First-principles data

BaCu (0001) [P6_3/mmc] by RPBE (remark: on (0001), next to Ba and Cu) => DFT-RPBE N2 dissociation barrier starting from the gas-phase molecule 1.80 eV, E_ads(dissociated N2, adjacent fragments, RPBE) 0.42 eV, N2 dissociation TS energy (RPBE) 1.795 eV
C40 NbSi2 [P6222] by a learned potential, Reuss's bound at 300 K, on a structure that the potential relaxed and DFT didn't => MLIP-predicted bulk modulus (Reuss average) at 300 K 179.8 GPa; vs measured: bulk modulus 191.5 GPa (single crystal, resonant ultrasound spectroscopy)